Task: estimate the r2SCAN+rVV10 result for monoclinic manganese arsenide Mn3As2 [P21/m].
Answer: density 5.12 g cm⁻³, formation energy with respect to competing phases 39 meV atom⁻¹ and cohesive energy (E_coh) 3.67 eV atom⁻¹

Q: What does r2SCAN give for CsCl-type MgPd [Pm-3m]?
A: The volume is 15.7 Å3/atom.
As measured, MgPd (Pm-3m) has a volume of 15.78 Å³/atom (diffraction).